Simulation summary

## Ca₇Cl₂H₁₂ [P6̄, hexagonal]
r²SCAN results
no: 1.990
n (E ∥ c): 1.965

## cobalt diphosphide [P2₁/c, monoclinic]
r²SCAN+SOC results
remark: The undoped crystal's own electrons and holes change the coefficient by 10 μV/K or more up to 10¹⁹ per cm³ at 600 K and up to 10²⁰ at 900 K, and the second set's often at heavier doping and lower temperature too. Those values hang on the gap, and on giving electrons and holes the same relaxation time. r2SCAN usually makes a gap too narrow. HSE06 gives these bands a gap of 0.77 eV
Seebeck coefficient along the maximum-conductivity direction at zero doping and T = 300 K: 287 uV/K
Seebeck coefficient along the maximum-conductivity direction at zero doping and T = 600 K: 49 uV/K
Seebeck coefficient along the maximum-conductivity direction at zero doping and T = 900 K: -48 uV/K
zero-doping Seebeck coefficient at 300 K in the second most conductive principal direction: -71 uV/K
zero-doping Seebeck coefficient at 600 K in the second most conductive principal direction: 96 uV/K
zero-doping Seebeck coefficient at 900 K in the second most conductive principal direction: 128 uV/K

## CuNi₂Ti [Pmmn, orthorhombic]
r²SCAN results
a-axis resistivity at 300 K: 10 micro-ohm cm
ρb(300 K): 12 micro-ohm cm
ρ (I ∥ c) at 300 K: 28 micro-ohm cm

## Bi3InS6 [R3m], holes
HSE06+SOC results
Seebeck coefficient S at T = 300 K and doping concentration 1e+18 cm⁻³: 458 uV/K
Seebeck coefficient S at T = 300 K and doping concentration 1e+19 cm⁻³: 263 uV/K
Seebeck coefficient S at T = 300 K and doping concentration 1e+20 cm⁻³: 92 uV/K
Seebeck coefficient S at T = 300 K and doping concentration 1e+21 cm⁻³: 64 uV/K

## AuCu₂S₄Sb [I4̄2m, tetragonal]
r²SCAN+SOC results
remark: The undoped crystal's own electrons and holes change the coefficient by 10 μV/K or more up to 10²⁰ per cm³ at 300 K, up to 10²⁰ at 600 K and up to 10²¹ at 900 K, and the second set's often at heavier doping and lower temperature too. Those values hang on the overlap, and on giving electrons and holes the same relaxation time. r2SCAN can close a real gap. HSE06 gives these bands a gap of 0.34 eV
number density of carriers of each sign without doping at 300 K: 3.6e+19 per cm³
number density of carriers of each sign without doping at 600 K: 9.3e+19 per cm³
number density of carriers of each sign without doping at 900 K: 2e+20 per cm³

## Ba₃In₂O₅Se [P4/mmm, tetragonal], p-type conduction
r²SCAN+SOC results
remark: The undoped crystal's own electrons and holes change the coefficient by 10 μV/K or more up to 10¹⁹ per cm³ at 900 K, and the second set's often at heavier doping and lower temperature too. Those values hang on the gap, and on giving electrons and holes the same relaxation time. r2SCAN usually makes a gap too narrow. HSE06 gives these bands a gap of 1.31 eV
Seebeck coefficient S at T = 300 K and doping concentration 1e+18 cm⁻³: 533 uV/K
Seebeck coefficient S at T = 300 K and doping concentration 1e+19 cm⁻³: 336 uV/K
Seebeck coefficient S at T = 300 K and doping concentration 1e+20 cm⁻³: 147 uV/K
Seebeck coefficient S at T = 300 K and doping concentration 1e+21 cm⁻³: 57 uV/K

## hexagonal diamond Si [P63/mmc]
r²SCAN results
remark: without LO-TO splitting
ω_max(Γ): 513 cm^-1
experiment: highest zone-centre phonon = 516 cm⁻¹ (4-layer polytype, powder, Raman at room temperature)

## Ba5HfN4F2 [Amm2]
r²SCAN results
energy above the hull (EAH): 36 meV atom⁻¹
cohesive energy (E_coh): 4.92 eV atom⁻¹
density ρ: 6.04 g/cc
energy of formation including the spin-orbit interaction: -1.801 eV atom⁻¹

## Ag₂Ga₂STe₃ [C2, monoclinic]
r²SCAN+rVV10 and r²SCAN results
Fröhlich coupling constant α for electrons: 0.205
polaron binding energy for electrons: 4.9 meV
m*_pol (electron): 0.11 mₑ
hole Fröhlich coupling constant: 0.367
h⁺ polaron binding energy: 8.9 meV
mean longitudinal optical phonon energy: 24 meV

## YIn(AsO4)2 [I-4m2]
r²SCAN results
remark: signs depend on the cell's orientation
electrooptic constant r13: 0.32 pm/V
electrooptic constant r51: -0.28 pm/V

## cation-ordered orthorhombic zinc titanium nitride, T = 600 K
r²SCAN results
phonon frequency below which 50% of the heat is carried for a grain size of 100 nm: 82 cm^-1
phonon frequency below which 90% of the heat is carried for a grain size of 100 nm: 191 cm^-1

## AsBa₂SbSn [P2₁/m, monoclinic]
HSE06+SOC results
thermoelectric power of the undoped crystal along its least conducting principal axis at 300 K: -72 uV/K
thermoelectric power of the undoped crystal along its least conducting principal axis at 600 K: -78 uV/K
thermoelectric power of the undoped crystal along its least conducting principal axis at 900 K: -78 uV/K